Within PBEsol, Sc3AsS2 (Immm) is found to have a computed band gap of 0.00 eV.

Within AM05, NiAgAl (Cmcm) is found to have a volume of 13.8 Å³/atom.

Within PBEsol, HfMoN2 (P-6) is found to have a formation energy of -1.17 eV/atom.

Li2SiF6 (P-31m) was studied in SCAN, where its formation energy equals -3.37 eV/atom. Measurements on Li2SiF6 (P321) find a formation enthalpy of -704.4 kcal/mol, or -3.394 eV/atom (298 K).

Within MS2, Ru3Ir (Pmm2) (remark: doubtful) is found to have a mean Fermi velocity of 5.517 10⁵ m/s.

CaAuSi (P4/nmm) was studied in MACE-MPA-0 (machine-learned potential), where its bulk modulus equals 67 GPa.

MgO (P4_2/mnm) (-1.5% strain along [110], no Poisson relaxation) was studied in DD-r2SCANH, where its computed band gap equals 7.07 eV. When unstrained MgO (Fm-3m) is measured, the band gap is 7.8 eV.

Within HSE06, BaCa2Zn (P4/mmm) is found to have a bulk modulus of 16 GPa.

BeAg2SiS4 (I-4) was studied in r2SCAN+SOC, where its hole mass (harmonic mean over directions) equals 0.956 m_e.

Within HSE06, HfO2 (P42/nmc) (+2.4% biaxial strain in the (100) plane) is found to have a volume of 11.2 Å³/atom. Experiment gives unstrained HfO2 (P21/c) a volume of 11.53 Å³/atom (diffraction).

Within HSE06, Y3LuCo4 (Cm) is found to have a computed band gap of 0.00 eV.

YTlSnI6 (P312) (lattice fixed to that of YTlGeI6) was studied in r2SCAN+SOC, where its computed band gap equals 2.34 eV.

Hf2TaNbN4 (P3m1) was studied in MACE-MPA-0 (machine-learned potential), where its formation energy equals -1.44 eV/atom.

RuNiAgAl2 (I4mm) was studied in r2SCAN+rVV10, where its formation energy equals -0.43 eV/atom.

LiKHgTe (F-43m) was studied in r2SCAN, where its hole mass (harmonic mean over directions) equals 0.412 m_e.

TlCl2Br (Cm) (at 4.5 GPa) was studied in rev-vdW-DF2, where its computed smallest direct gap equals 1.244 eV.